Calculated properties

Crystal & Symmetry & System & experiment & Method & Result \\
\hline
Cr$_4$RhPt & F-43m, cubic & - & - & hybrid DFT (HSE06) & DOS within ~0.2 eV of E$_F$ 0.558 states/eV per atom \\
CaPdSi$_2$Ge & I4mm, tetragonal & using the CaPdGa$_2$Ge cell parameters & - & DFT (r2SCAN) & DOS within ~0.2 eV of E$_F$ 0.207 states/eV per atom \\
AgF$_2$ & Cmce, orthorhombic & under biaxial strain of +1.5% in the (010) plane, other dimensions fixed & - & optB88-vdW & DOS within ~0.2 eV of E$_F$ 0.551 states/eV per atom \\
NbC & P-6m2, hexagonal & uniaxially strained by +1.6% along [0001] & - & PBEsol+SOC & DOS within ~0.2 eV of E$_F$ 0.845 states/eV per atom; Fermi-surface average of v$_F$ 3.576 10⁵ m/s \\
Ni$_2$Cu$_7$ & Immm, orthorhombic & - & - & DFT-LDA & DOS within ~0.2 eV of E$_F$ 0.663 states/eV per atom \\
Nb$_5$Te$_2$ & I4/mmm, tetragonal & - & - & OFR2 & DOS within ~0.2 eV of E$_F$ 0.848 states/eV per atom \\
Pd$_2$In$_3$Bi & Fmm2, orthorhombic & - & - & WC & DOS within ~0.2 eV of E$_F$ 0.379 states/eV per atom \\
Co$_2$B & I4/mcm, tetragonal & - & ordered moment = 0.81 μB (single crystal, for Co, magnetometry) & DFT (PBEsol) & DOS within ~0.2 eV of E$_F$ 1.047 states/eV per atom; spin polarization ratio near the Fermi energy -49.25 %; max. atomic spin moment m$_s$ 0.950 μ_B \\
Hf$_3$CrN$_4$ & R-3m, rhombohedral & - & - & DFT (r2SCAN) & DOS within ~0.2 eV of E$_F$ 0.247 states/eV per atom; spin polarization ratio near the Fermi energy -22.20 %; max. atomic spin moment m$_s$ 2.227 μ_B \\
Cr4Al & I4/m & - & - & OFR2 & DOS within ~0.2 eV of E$_F$ 0.629 states/eV per atom \\
Li & Fm-3m & - & - & hybrid DFT (HSE06) & DOS within ~0.2 eV of E$_F$ 0.415 states/eV per atom; Fermi-surface average of v$_F$ 9.631 10⁵ m/s; ΔE vs. BCC -7.10 meV atom⁻¹ \\
Cd3Be2Se3Te2 & R3m & at 4 GPa & - & MS-PBEl & DOS within ~0.2 eV of E$_F$ 0.239 states/eV per atom \\